hexagonal MgW4AlC2 (P-6m2, no. 187) by r2SCAN -> mean atomic volume 13.6 Å³ per atom
tetragonal Ag2AlSn (P4/mmm, no. 123) by MACE-MPA-0 (machine-learned potential) -> mean atomic volume 19.8 Å³ per atom
B2 ZrCo (Pm-3m, no. 221) by HSE06 (remark: not the ground state) -> mean atomic volume 17.0 Å³ per atom [experiment: volume = 16.09 Å³/atom (diffraction)]
monoclinic Na2CuGaF6 (C2/m, no. 12), in the Ag2CuGaF6 lattice by PBEsol+D3(BJ) -> lowest zone-center optical phonon frequency (negative if imaginary) -25.40 1/cm, mean electronic dielectric constant ε_∞ 2.329, direction-averaged n(0) 1.526
monoclinic LaYTl2TeS3 (Pm, no. 6) by vdW-DF-cx (remark: doubtful: it includes the strain energy of another functional's geometry) -> mixing energy relative to LaYTl2S4 and LaYTl2Te4 in the P2/m structure 30.00 meV per atom
cubic In4BiSb3 (P-43m, no. 215) by PBEsol -> mean atomic volume 35.4 Å³ per atom
tetragonal AgCu5 (P4/mmm, no. 123) by r2SCAN+D3(BJ) -> mean atomic volume 12.3 Å³ per atom
monoclinic Na2CdSiSe2Te2 (C2, no. 5) by PBEsol -> polycrystalline shear wave velocity 1.454 km/s, θ_D from the mean sound velocity 161.4 K
triclinic TaNbW2BC (P1, no. 1) by PET-OMat-S (machine-learned potential) -> mean atomic volume 13.6 Å³ per atom
tetragonal IrAl5 (I4/mcm, no. 140) by TM -> calculated bandgap energy 0.00 eV
orthorhombic MgZn2Se2Te (Imm2, no. 44) by r2SCAN+rVV10 -> calculated bandgap energy 1.75 eV
tetragonal Be2SnSiP4 (I-4, no. 82) by r2SCAN -> calculated smallest valence-to-conduction band gap at the same k-point 1.546 eV